| crystal | space group | case | method | remark | result | lab value |
|---|---|---|---|---|---|---|
| monoclinic GeIr$_{2}$P$_{2}$Si | Pm | superlattice, 1/1 stacking | PET-OMAD-S (machine-learned potential) | - | shear modulus (Hill average) 107.4 GPa; Young's modulus (Hill average) 269.4 GPa; highest zone-centre vibration of the computed cell 488.1 cm⁻¹; Poisson's ratio (Hill average) 0.255; longitudinal speed of sound in a polycrystal 5.735 km/s; transverse speed of sound in a polycrystal 3.291 km/s | - |
| orthorhombic AlTa$_{3}$ | Cmcm | - | r²SCAN | - | reflectance at 589 nm 55.40 %; refractive index at 589 nm 3.616; refractive index at 193 nm 1.583 | - |
| HfTaCr4 | F-43m | - | r²SCAN | - | volume 14.1 Å³ per atom | - |
| hexagonal CaGeHg | P6$_{3}$/mmc | - | r2SCAN-L | doubtful | density of states within about 0.4 eV of the Fermi level 0.198 states/eV per atom | - |
| GdErB3C2 | Amm2 | 1 + 1 superlattice | r²SCAN | - | density of states within about 0.4 eV of the Fermi level 0.327 states/eV per atom; spin polarisation near the Fermi level -16.98 %; largest spin moment on one atom 6.957 μB | - |
| tetragonal NbTaTl$_{2}$Zn$_{4}$ | P4/mmm | superlattice, 1/1 stacking | MGGAC | - | density of states within about 0.4 eV of the Fermi level 0.262 states/eV per atom | - |
| tetragonal Au$_{2}$NiRu | P4mm | - | PET-OMat-S (machine-learned potential) | - | bulk modulus 168 GPa | - |
| tetragonal CNTi$_{4}$ | I-4m2 | superlattice, 1/1 stacking | GGA-PBEsol | - | volume 12.7 Å³ per atom | - |
| tetragonal AuGaS$_{2}$ | I-42d | - | r²SCAN | - | hole mass (harmonic mean over directions) 0.194 m_e | - |
| tetragonal BiNbTi | P4/nmm | - | HSE | - | formation energy -0.09 eV per atom | - |
| CaMgSbI | - | sheet, two layers, turned 180°, I over I | HSE06+D3 | - | calculated smallest direct gap 2.740 eV; binding energy of the two layers 0.086 J/m² | - |
| MnCo2Al | Fm-3m | - | PET-OMat-S (machine-learned potential) | - | formation energy -0.38 eV per atom | MnCo2Al (alloy, Pm-3m): formation enthalpy = -0.2861 eV/atom (298 K, high-temperature direct synthesis calorimetry) |